Ti2Sn (P63/mmc): theory against experiment

Lattice constant a: calculated: r2SCAN 4.73 Å; PBEsol 4.691 Å; PBE 4.752 Å | measured: 4.65 Å (hP6); 4.653 Å (Ni2In type)
Volume: calculated: PBE 18.41 Å³/atom; HSE06 17.92 Å³/atom; MS2 17.93 Å³/atom; WC 17.71 Å³/atom; HISS 17.73 Å³/atom; r2SCAN 18.19 Å³/atom; LDA 17.17 Å³/atom; optB88-vdW 18.22 Å³/atom; OFR2 17.86 Å³/atom; r²SCAN-L 18.23 Å³/atom; r²SCAN+rVV10 18.02 Å³/atom; MS0 18.05 Å³/atom; revTPSS 17.73 Å³/atom; r²SCAN+D3(BJ) 17.79 Å³/atom | measured: 17.81 Å³/atom (diffraction)
Lattice constant c: calculated: PBEsol 5.566 Å; r2SCAN 5.621 Å; PBE 5.641 Å | measured: 5.7 Å (Ni2In type)